DFT results

We ran MACE-MPA-0 (machine-learned potential) on AgCuNi₄Sn₂ [#166] (+1.5% biaxial strain in the (10-10) plane) and found that its atomic volume is 14.2 Å3/atom.
Experiment gives MgMoO6Sr2 (I4/m) a = 5.571, c = 7.923 Å (298 K, neutron powder diffraction). When double perovskite MgMoO₆Sr₂ [#87] is calculated with DFT (PBEsol), the lattice constant a is 5.539 Å, the lattice parameter c is 7.949 Å, the density is 5.332 g/cm3 and the mean distance to the closest neighbouring atom is 2.062 Å.
When GaSSeTl [#187] (+3% uniaxial strain along [11-20]) is calculated with rVV10, the lattice parameter c is 16.15 Å, the density is 5.816 g/cm3, the mean distance to the closest neighbouring atom is 2.585 Å, the shortest bond length from Ga to its first coordination sphere is 2.444 Å, the longest Ga bond length in the first coordination shell is 2.500 Å and the average strain perpendicular to the loading direction is -0.873 %.
As measured, O2Sn (P42/mnm) has a highest zone-centre phonon of 782 cm⁻¹ (rutile, single crystal, B2g). When rutile O₂Sn is calculated with DFT (PBEsol) (remark: without LO-TO splitting), the highest phonon wavenumber at q = 0 (without LO–TO splitting) is 688 1/cm.
We ran HSE06@PBE on Cs2SnICl5 [I4mm] (-1.5% biaxial strain in the (100) plane) and found that its calculated VBM–CBM gap is 2.59 eV.
We ran DFT (PBE) on BaCoOSe [Cmcm] and found that its DOS within ~0.2 eV of E_F is 0.495 states/eV per atom, its spin polarization around the Fermi energy is -92.38 % and its largest atomic spin magnetic moment is 2.197 μB.
We ran GLLB-SC on cubic BaO₃Ti [#221] (remark: doubtful) and found that its harmonic mean of the directional hole effective masses is 1.571 m_0.
Experiment gives unstrained O3PbTi (P4mm) a volume of 12.63 Å³/atom (diffraction). We ran DFT (PBE) on tetragonal O₃PbTi [#99] (-1.5% uniaxial strain along [001]) (remark: doubtful: it relaxed to a cell whose proportions differ from the given one's by over 8%) and found that its atomic volume is 13.9 Å3/atom.
We ran DFT (PBE) on CoNiSi₈V₂ [#160] (+2% biaxial strain in the (0001) plane) and found that its calculated VBM–CBM gap is 0.00 eV.
We ran DFT (PBE) on Sc2Ag2Sn [P4/mbm] and found that its DOS within ~0.2 eV of E_F is 0.534 states/eV per atom.
When CuGaS₄Zn₂ [#121] (+1.5% uniaxial strain along [001]) is calculated with DFT (PBEsol), the min. optical phonon freq. at Γ (imag. as negative) is 88.63 1/cm, the mean electronic dielectric constant ε_∞ is 7.207 and the zero-frequency electronic refractive index (directional average) is 2.684.
We ran GFN1-xTB (tight binding) on ordered Sn₀.₂Si₀.₈C [#160] and found that its min. optical phonon freq. at Γ (imag. as negative) is 89.29 1/cm.